tetragonal Ac2CuO4 in I4/mmm, tetragonal was studied in DFT-r2SCAN, where its maximum on-site magnetic moment equals 0.50 μB, its saturation magnetization equals 0.00 T and its lowest energy among non-FM spin configurations, referenced to FM equals -97 meV per magnetic atom.

Within r2SCAN+rVV10, cubic CsK2P in F-43m, cubic is found to have an atomic volume of 34 Å³ per atom.

trigonal CeMgAl4C4 in P-3m1, trigonal was studied in DFT-r2SCAN, where its mass density equals 4.33 g/cm^3, its energy relative to competing phases equals 7 meV atom⁻¹, its cohesive energy Ec equals 5.34 eV atom⁻¹ and its N(EF) equals 0.15 per eV per atom.

Within DFT-r2SCAN, tetragonal Rb2OsO4 in I4/mmm, tetragonal (remark: the magnetic order is undecided) is found to have a maximum on-site magnetic moment of 0.45 μB, a saturation magnetization of 0.14 T, an absolute value of the spin polarization at EF of 76 % and a lowest energy among non-FM spin configurations, referenced to FM of 0.0 meV per magnetic atom.

W2TeSeS2 in Pmn21 was studied in r2SCAN+D4, where its formation enthalpy equals -0.6 eV atom⁻¹.

Within r2SCAN+rVV10, orthorhombic NiRuTaTe2 in Pnma, orthorhombic is found to have a magnetic moment of 0.0 Bohr magnetons per atom.

orthorhombic Th2PaIr3Pd2 in Cmcm, orthorhombic was studied in DFT-PBE, where its mass density equals 14.83 g/cm^3, its energy relative to competing phases equals 29 meV atom⁻¹, its cohesive energy Ec equals 7.03 eV atom⁻¹ and its N(EF) equals 0.54 per eV per atom.

monoclinic Ni3Se2S4 in P2_1/c, monoclinic was studied in DFT-r2SCAN (remark: the crystal is unstable), where its energy released on O2 uptake equals 3.88 eV per molecule.

Within DFT-r2SCAN, TiMn2Pt3Sb3 in C222 is found to have an atomic volume of 20 Å³ per atom.

trigonal IrTeBr in P-3m1, trigonal was studied in DFT-HSE06, where its theoretical minimum direct band gap equals 2.16 eV.

Within r2SCANh, double perovskite Sr2CaMoO6 is found to have an atomic volume of 14 Å³ per atom. When it is measured, the volume is 13.79 Å³/atom (diffraction).

KZnP in R-3m was studied in r2SCAN+rVV10, where its magnetic moment equals 0.0 Bohr magnetons per atom.